{"compound": "HgYCsF6", "space_group": "Pmmm", "method": "r2SCAN", "ΔHf [eV/atom]": -3.09}
{"compound": "elpasolite ScNaK2F6", "method": "r2SCAN", "mass per unit volume [g/cm3]": 2.88, "energy above the convex hull of competing phases [meV/atom]": -27, "cohesive energy [eV/atom]": 4.79}
{"compound": "VAgRb2Se4", "space_group": "Fddd", "method": "HSE06", "computed band gap [eV]": 1.98}
{"compound": "Hg2P2Se5S", "space_group": "Cc", "method": "HSE06", "computed min. direct gap [eV]": 2.00}
{"compound": "Fe6ScLuB4", "space_group": "P6/mmm", "method": "r2SCAN", "site magnetic moment (max.) [Bohr magnetons]": 1.91, "magnetisation μ0M [T]": 0.00, "magnitude of the spin polarisation P at the Fermi energy [%]": 0.0, "energy gain of the FM state over the most stable alternative spin configuration [meV per magnetic atom]": -4.5}
{"compound": "Mn5As2Se2", "space_group": "Cccm", "method": "r2SCAN", "magnetization M [Bohr magnetons per atom]": 0.00}
{"compound": "Ru2ReB3", "space_group": "I41md", "method": "r2SCAN", "magnetization M [Bohr magnetons per atom]": 0.00}
{"compound": "Rb2Fe2O5", "space_group": "I213", "method": "r²SCAN+U", "site magnetic moment (max.) [Bohr magnetons]": 2.91, "magnetisation μ0M [T]": 0.00, "energy gain of the FM state over the most stable alternative spin configuration [meV per magnetic atom]": -49}
{"compound": "VYGe", "space_group": "P4/nmm", "method": "r2SCAN", "magnetization M [Bohr magnetons per atom]": 0.21}
{"compound": "TaCrMn2O6", "space_group": "R3", "method": "r²SCAN+U", "magnetization M [Bohr magnetons per atom]": 0.00}
{"compound": "PtCs2I6", "space_group": "Fm-3m", "method": "r²SCAN+rVV10", "mass per unit volume [g/cm3]": 5.58, "cohesive energy [eV/atom]": 2.79}
{"compound": "orthorhombic CaVO3", "space_group": "Pnma", "method": "r2SCAN", "ΔHf [eV/atom]": -3.02}
{"compound": "Au3CsS2", "space_group": "Cmcm", "method": "r²SCAN+rVV10", "computed min. direct gap [eV]": 2.38}
{"compound": "MoCsSe2", "space_group": "Cmmm", "method": "r2SCAN", "ΔHf [eV/atom]": -0.82}
{"compound": "NaBC", "space_group": "R3m", "method": "DD-RSH-CAM", "computed band gap [eV]": 0.80}
{"compound": "PtUAs", "space_group": "Cc", "method": "r2SCAN", "magnetization M [Bohr magnetons per atom]": 0.93}
{"compound": "Hf3ZrN4", "space_group": "P-6m2", "method": "r2SCAN", "ΔHf [eV/atom]": -1.94}
{"compound": "AlCuKF6", "space_group": "P4mm", "method": "r2SCAN", "mass per unit volume [g/cm3]": 3.41, "energy above the convex hull of competing phases [meV/atom]": 45, "cohesive energy [eV/atom]": 4.52}
{"compound": "PtS2", "space_group": "Pbca", "lab value": "PtS2 (P-3m1): volume 18.26 Å³/atom (diffraction)", "method": "r²SCAN+D4", "V/N [A^3/atom]": 20.2}
{"compound": "PuS", "space_group": "R-3m", "lab value": "PuS (Fm-3m): band gap 0.24 eV", "method": "r2SCAN", "computed band gap [eV]": 0.00}
{"compound": "orthorhombic GaLuO3", "method": "DD-RSH-CAM with spin-orbit coupling", "computed difference between the lowest direct and fundamental band gaps (E_dir − Eg) in DD-RSH-CAM [eV]": 0.00}
{"compound": "PtZnF6", "space_group": "R-3", "lab value": "density 6.31 g/cm³ (LiSbF6 type, powder)", "method": "HSE06", "computed min. direct gap [eV]": 4.32, "mass per unit volume [g/cm3]": 5.96, "energy above the convex hull of competing phases [meV/atom]": -96}
{"compound": "Sc5Ga3", "space_group": "R-3m", "method": "r2SCAN", "V/N [A^3/atom]": 20.3}
{"compound": "LuO(OH)", "space_group": "Pnma", "method": "PBEsol", "mass per unit volume [g/cm3]": 8.49}